Benchmark for alpha-FeSO4 (Cmcm)

Néel temperature: calculated: r2SCAN+U fit to orders, Monte Carlo 19 K; r2SCAN+U 19 K | experiment: 21 K (CrVO4 type); 23.5 K (α)
Curie-Weiss temperature: calculated: r2SCAN+U fit to orders -21 K; r2SCAN+U -31 K | experiment: -30.5 K (orthorhombic)
Formation energy: calculated: PBE -1.231 eV/atom; r2SCAN+U+rVV10 -1.631 eV/atom; the learned potential PET-OMATPES (at r2SCAN's structures), by a learned potential -1.522 eV/atom; r2SCAN+U -1.642 eV/atom; HSE06 -1.569 eV/atom; r2SCAN -1.471 eV/atom | experiment: -928.85 kJ/mol, or -1.6045 eV/atom (formation enthalpy, 298 K); -932 kJ/mol, or -1.61 eV/atom (formation enthalpy, powder, 298.15 K, enthalpy of solution)
Density: calculated: PBE 3.47 g/cm³; r2SCAN+U+rVV10 3.69 g/cm³; HSE06 3.56 g/cm³; r2SCAN 3.65 g/cm³; r2SCAN+U 3.61 g/cm³ | experiment: 3.65 g/cm³ (α, CrVO4 type, powder, X-ray density)